Calculated properties

Crystal  Space group  observed  Method  Result
AgNbO3  P4mm  AgNbO3 (Pbcm): volume = 12.15 Å³/atom (292 K, diffraction)  r2SCAN+rVV10  volume 12 Å³/atom
Ag₃SbS₄ (100)  C2, no. 5  -  r2SCAN+rVV10  ionization energy 5.8 eV